Computed values

We ran MACE-MPA-0 (machine-learned potential) on TiNbN2 (space group P-6m2) and found that its volume is 10.4 Å³ per atom.
We ran LDA on hexagonal Ga1 In1 S1 Se1 (space group P-6m2, no. 187) (-2% uniaxial strain parallel to [0001]) and found that its volume is 23.8 Å³ per atom.
When orthorhombic Co1 Fe1 (space group Cmmm, no. 65) is calculated with PBEsol, the volume is 10.9 Å³ per atom. In experiments on Co1 Fe1 (Pm-3m), the volume is 11.66 Å³/atom (diffraction).
When cubic H2 Sn1 (space group Fm-3m, no. 225) is calculated with PBEsol, the volume is 12.2 Å³ per atom.
When cubic Al1 Bi1 Nb6 (space group Pm-3, no. 200) is calculated with LDA, the volume is 17.7 Å³ per atom.
When monoclinic Pt1 Si4 Ti2 W1 (space group Pm, no. 6) (at 4 gigapascals) is calculated with PET-OMat-S (machine-learned potential), the volume is 14.6 Å³ per atom.
When hexagonal Se1 Zn1 (space group P6_3/mmc, no. 194) is calculated with r2SCAN+rVV10, the volume is 18.8 Å³ per atom. Measurements on Se1 Zn1 (F-43m) find a volume of 22.76 Å³/atom (diffraction).
When La3Sc (space group Imm2) (-2.4% uniaxial strain along [010]) is calculated with MACE-MPA-0 (machine-learned potential), the volume is 33.4 Å³ per atom.
When MnTe (space group P63/mmc) (+2% uniaxial strain along [11-20]) is calculated with MACE-MPA-0 (machine-learned potential) (remark: not the ground state), the volume is 24.0 Å³ per atom. When unstrained MnTe (Fm-3m) is measured, the volume is 26.73 Å³/atom (diffraction).
We ran PET-MAD-S 1.6 (machine-learned potential) on β-MgH2 (space group Pa-3, no. 205) and found that its volume is 9.1 Å³ per atom. In experiments on MgH2 (P42/mnm), the volume is 10.27 Å³/atom (diffraction).
When tetragonal Hf2 K1 O6 Y1 (space group P4/mmm, no. 123) is calculated with MACE-MPA-0 (machine-learned potential), the volume is 13.7 Å³ per atom.
We ran rVV10 on trigonal Ge2 Mg1 O5 Sn1 (space group P3m1, no. 156) and found that its volume is 15.1 Å³ per atom.
We ran PBE on rhombohedral Mn1 Ni1 (space group R-3m, no. 166) (remark: doubtful) and found that its volume is 10.8 Å³ per atom. Experiment gives Mn1 Ni1 (P4/mmm) a volume of 11.89 Å³/atom (diffraction).
We ran PBE on orthorhombic O5 Ta2 (space group Pmmn, no. 59) and found that its volume is 14.1 Å³ per atom. Experimentally, O5 Ta2 (Pmmm) has a volume of 12.73 Å³/atom (diffraction).
We ran PBEsol on tetragonal Ag4 Br1 Cl3 (space group P4/mmm, no. 123) and found that its volume is 19.2 Å³ per atom.
We ran LAK on hexagonal Br1 F1 Mg1 (space group P6_3/mmc, no. 194) and found that its volume is 22.9 Å³ per atom.
We ran GFN1-xTB (tight binding) on orthorhombic Mo3 Re1 S8 (space group Pmm2, no. 25) (+0.5% uniaxial strain parallel to [010]) (remark: doubtful: it relaxed to a cell whose proportions differ from the given one's by over 8%) and found that its volume is 17.8 Å³ per atom.
When tetragonal Al1 B1 N2 (space group P-4m2, no. 115) ((100) in-plane biaxial strain of -1%) is calculated with PBE, the volume is 8.1 Å³ per atom.
When orthorhombic Cu2 Fe1 S4 Sn1 (space group Fmm2, no. 42) is calculated with PBE, the volume is 20.1 Å³ per atom. Measurements on Cu2 Fe1 S4 Sn1 (P-42m) find a volume of 19.84 Å³/atom (diffraction).
When NaCl-type ScAs is calculated with MS2, the volume is 20.4 Å³ per atom. When it is measured, the volume is 20.39 Å³/atom (diffraction).
We ran PET-OMAD-S (machine-learned potential) on β-Sn and found that its volume is 26.8 Å³ per atom. Experiment gives it a volume of 27.05 Å³/atom (diffraction).
We ran PET-OMAD-S (machine-learned potential) on RuNbCN (space group P-6m2) and found that its volume is 11.8 Å³ per atom.
We ran MACE-MPA-0+D3(BJ) (machine-learned potential) on rhombohedral Sb1 Sc1 Se2 Te1 (space group R3m, no. 160) and found that its volume is 26.6 Å³ per atom.
We ran revPBE on monoclinic Cd1 O7 Si2 Ti1 (space group C2, no. 5) and found that its volume is 11.9 Å³ per atom.